Calculated properties

Y3Au2Ge4 (C2/m), (010) surface, 4.4 Å film by DFT (PBEsol) -> surface energy 1.09 J/m2
Sr5BiAs2 (Fmmm), Sb substituting for As, 1 in 8 by r2SCAN+SOC (remark: doubtful: it includes the strain energy of another functional's geometry) -> energy of substitution 0.49 eV
iron sulfide Fe₃S₄ (C2/m) by sX-LDA -> net spin moment 2.00 μB/atom; vs experimental value: Fe3S4 (Fd-3m): saturation moment per atom 0.4843 μB (powder, 10 K, magnetometry)
titanium cobalt nickel germanide Ti₂CoNiGe₂ (Pmc2₁) by HISS -> near-Fermi-level density of states (DOS, window half-width ≈ 0.4 eV) 0.386 states/eV per atom
titanium tantalum nitride TiTaN (P3m1), O-for-N substitution (O_N), 1 in 9 by r2SCAN meta-GGA -> near-Fermi-level density of states (DOS, window half-width ≈ 0.4 eV) 0.334 states/eV per atom
cesium sodium vanadium oxide Cs₂NaVO₄ (P2₁/m), (010) surface plane, 6.1 Å film by HSE03+SOC -> CBM depth below vacuum 0.91 eV
magnesium cadmium sulfide MgCdS₂ (Pna2₁), (010) surface plane, 12.2 Å film by r2SCAN meta-GGA -> VBM depth below vacuum 6.63 eV
As₂O₃ (C2), 2D form, 4 layers by DFT-LDA -> VBM depth below vacuum 6.03 eV
ε-InSe (P6̄m2), Nb-for-Se substitution (Nb_Se) (site 2 of 2), 1 in 16 by DFT-LDA (remark: doubtful: the moment doesn't fit the electron count, so bands are partly filled on this k-mesh) -> total magnetization of the cell 0.661 μB, maximum local spin moment 0.362 μB
Ga₂NP (Cm), neutral Ga-site vacancy (V_Ga) (site 1 of 4), 32-atom cell, from the pure elements by SCAN+rVV10 (remark: doubtful: it includes the strain energy of another functional's geometry) -> E_form 2.77 eV
Na3CrCl6 (P-31c), Br substituting for Cl, 1 in 24 by DFT (PBEsol) -> energy of substitution 0.40 eV
ThCr2Si2-type BaRh2As2 (I4/mmm), (101) surface, 3.8 Å film by WC -> near-Fermi-level density of states (DOS, window half-width ≈ 0.2 eV) 1.140 states/eV per atom
nickel bismuth telluride NiBiTe (Pmn2₁), (110) surface plane, 12.7 Å film by HSEsol (remark: doubtful: it includes the strain energy of another functional's geometry) -> surface energy 0.52 J/m2
PtIn₅ intermetallic (I4/mcm), (110) surface plane, 7.0 Å film by DFT (PBEsol) -> calculated band-gap energy 0.00 eV
Tl2Cu2SnSe4 (Fmm2), (110) surface, 8.0 Å film by DFT (PBEsol) -> surface energy 0.20 J/m2
ZnIr₂Sn₂ intermetallic (P3̄m1), neutral C interstitial (Cᵢ), 30-atom cell, from the pure elements by r2SCAN+SOC (remark: doubtful: it includes the strain energy of another functional's geometry) -> E_form 2.82 eV
Zr₆MnSn₂ intermetallic (P6̄2m) by HISS -> near-Fermi-level density of states (DOS, window half-width ≈ 0.4 eV) 0.718 states/eV per atom
Ni₄CaAsP₂ (P4/mmm), Sb-for-P substitution (Sb_P), 1 in 8 by HSE06 hybrid DFT -> near-Fermi-level density of states (DOS, window half-width ≈ 0.4 eV) 0.338 states/eV per atom
strontium platinum copper arsenide Sr₂PtCu₃As₄ (P4̄m2) by r2SCAN meta-GGA -> E_f -0.64 eV atom⁻¹
NiCu₃ intermetallic (P4/mmm) by DFT-LDA (remark: doubtful: it includes the strain energy of another functional's geometry) -> E_f 0.02 eV atom⁻¹
TaPtNiCu intermetallic (I4̄m2), (100) surface plane, 5.7 Å film by EAM (force field) -> surface energy 2.15 J/m2
Bi₂Sb₂Se₃Te₃ (P2/m) by HSE06+D3 -> calculated E_g^dir 0.328 eV
titanium platinum gallium antimonide Ti₂Pt₂GaSb (I4̄2d), (110) surface plane, 10.7 Å film by HSE12s -> calculated band-gap energy 0.18 eV
InBi intermetallic (P6₃mc), Te-for-Bi substitution (Te_Bi), 1 in 18 by DFT (PBEsol) -> near-Fermi-level density of states (DOS, window half-width ≈ 0.4 eV) 0.262 states/eV per atom